DFT results

Calculations on Zr<sub>3</sub>MoN<sub>4</sub> (No. 187) with r2SCAN yield a density of states within about 0.2 eV of the Fermi level of 0.501 states/eV per atom, a shear modulus (Hill average) of 126.9 GPa, a Young's modulus (Hill average) of 329.6 GPa, an elastic constant C11 of 463.8 GPa, an elastic constant C12 of 172.5 GPa and an elastic constant C13 of 174.7 GPa.

With PBEsol, we obtain for In2AlN3 (P3m1) (on the lattice of Ga2AlN3) a mean distance to the nearest neighbour of 1.881 Å and a mean distance from the In site to its 4 nearest neighbours of 1.986 Å.

Calculations on ZrPtGe (No. 216) with PBE yield a mean electron effective mass of 1.09 m_e.

Calculations on TiNbMoC2 (R3m) with PBEsol yield a lowest optical phonon at the zone centre (negative if imaginary) of 152.2 cm⁻¹, a resistivity from phonons at 300 K (in the basal plane) of 20.54 μΩ cm, a resistivity from phonons at 300 K (along c) of 19.91 μΩ cm, an electron-phonon coupling constant λ of 0.339 and an electrons' mean free path at 300 K of 7.774 nm.

With revPBE, we obtain for LaAlGe (No. 109) (biaxially strained by +2.4% in the (001) plane) a density of states within about 0.2 eV of the Fermi level of 0.297 states/eV per atom, an energy relative to the unstrained cell of 8.881 meV/atom and a mean in-plane stress, positive in tension of 2.256 GPa.

Calculations on Ca3NSb (Pm-3m) (+0.8% uniaxial strain along [001]) with LDA yield a volume of 22 Å³/atom. When unstrained Ca3NSb (Pm-3m) is measured, the volume is 22.87 Å³/atom (diffraction).

Calculations on B<sub>2</sub>AlP<sub>2</sub>Sb (No. 156) with LDA (remark: doubtful: the gap is so narrow that the bands may be inverted) yield a mean electron effective mass of 0.35 m_e.

With LDA, we obtain for cubic BAs (No. 216) a hole mass (harmonic mean over directions) of 0.234 m_e.

With PBEsol, we obtain for rock-salt LiBr (Fm-3m) a volume of 20 Å³/atom. When it is measured, the volume is 20.81 Å³/atom (diffraction).

Calculations on zinc blende BeTe with TASK yield a hole mass (harmonic mean over directions) of 0.285 m_e.

Calculations on zinc blende ZnS with r2SCAN yield a mean electron effective mass of 0.20 m_e. Experimentally, it has an electron mass of 0.34 m_e (cubic).

Calculations on zinc blende ZnTe (+3% (001) biaxial strain, out-of-plane dimension fixed) with Stillinger-Weber (force field) yield an energy relative to the unstrained cell of 18.19 meV/atom and a mean in-plane stress, positive in tension of 3.349 GPa.